Computed values

At the DFT (r2SCAN) level, Tb4N2Se3 [C2/m] shows a volume of 23.2 Å³/atom. When Tb4N2Se3 (C2/m) is measured, the volume is 23.02 Å³/atom (diffraction).
At the DFT (r2SCAN) level, manganese(III) arsenate (MnAsO4) [P21/c] shows a formation energy of -1.61 eV/atom.
At the DFT (r2SCAN) level, AlLu7C2 [Fm-3m] shows a formation energy of -0.26 eV/atom.
At the r2SCAN+U level, FeMnMgF6 [C2/m] shows a magnetic moment of 0.56 μB/atom.
At the hybrid DFT (HSE06) level, cubic perovskite NbSrO3 [Pm-3m] shows a density of 5.83 g/cm³.
According to hybrid DFT (HSE06), gamma-nitrate of potash has a calculated least direct gap of 5.12 eV.
According to DFT (r2SCAN), SnAu2K2 [Fdd2] has a magnetic moment of 0.00 μB/atom.
At the HSE06, on the structure from r2SCAN+rVV10 level, YAgS2 [R-3m] shows an electronic permittivity in HSE06 of 6.46.
At the evGW0 level, half-Heusler MgLiSb [F-43m] shows a calculated band gap of 2.08 eV.
According to hybrid DFT (HSE06), LuLiO2 [Pnma] has a formation energy of -3.03 eV/atom.
At the r2SCAN+rVV10 level, BiPdSr [F-43m] shows a formation energy of -0.69 eV/atom.
According to DFT-PBE, Os3WTm2 [P63/mmc] (without spin polarization) has a formation energy of -0.32 eV/atom.
According to HSEsol, Ba2Al6Se11 [P1] has a calculated band gap of 3.11 eV.
At the r2SCAN+rVV10 level, Ba2P2TeS5 [P-1] shows a formation energy of -1.28 eV/atom.
According to r2SCAN+U, AgCo2Cl6 [P21/m] has a formation energy of -0.87 eV/atom.
At the r2SCAN+U level, Fe2SrF6 [Fddd] shows a volume of 14.9 Å³/atom.
According to DFT (r2SCAN), Ga2NiTa5 [I4/mcm] has a volume of 16.1 Å³/atom.
According to DFT (r2SCAN), InCdPt2Rb [I-4m2] has a volume of 24.1 Å³/atom.
At the DFT (r2SCAN) level, RuIrSi2 [P21] shows a volume of 13.3 Å³/atom.
According to r2SCAN+D4, SbAsCl3F5 [P21/m] has a magnetic moment of 0.00 μB/atom.
At the DFT (r2SCAN) level, Al6CuCo [Pmc21] shows a magnetic moment of 0.00 μB/atom.
At the r2SCAN0 level, MgBa2F6 [P-3m1] shows a calculated least direct gap of 11.18 eV, a density of 5.42 g/cm³ and an energy above competing phases of 8 meV/atom.
At the DFT (r2SCAN) level, Mn3Mg2Li6O8 [C2] shows a density of 3.21 g/cm³, an energy above competing phases of 79 meV/atom and a cohesive energy of 4.48 eV/atom.
At the hybrid DFT (HSE06) level, VCaF7 [Imma] shows a calculated least direct gap of 3.57 eV.
At the DFT (r2SCAN) level, L10 iron palladium shows a volume of 13.7 Å³/atom.
According to DFT (r2SCAN), dibarium titanate (Ba2TiO4) [Ama2] has a magnetic moment of 0.00 μB/atom.
According to DFT-PBE, EuLi4Te3 [R-3m] has a largest atomic moment of 6.88 μB, a magnetisation of 0.39 T and a lead of parallel spins over the best other order of 0.0 meV per magnetic atom.
At the r2SCAN+D4 level, AuIF8 [P-1] shows a calculated band gap of 2.61 eV.
According to r2SCAN+U, Mo2FeMgO8 [P1] has a calculated least direct gap of 1.27 eV.
At the DFT (r2SCAN) level, PtCa2O4 [Pbam] shows a magnetic moment of 0.00 μB/atom.
According to r2SCAN+rVV10, OsY6I10 [P-1] has a magnetic moment of 0.00 μB/atom.
At the hybrid DFT (HSE06) level, cadmium metasilicate (CdSiO3) [R-3] shows a calculated band gap of 4.18 eV. Experiment gives CdSiO3 (P21/c) a band gap of 5.1 eV (powder, 10 K, synchrotron UV-VUV luminescence excitation edge).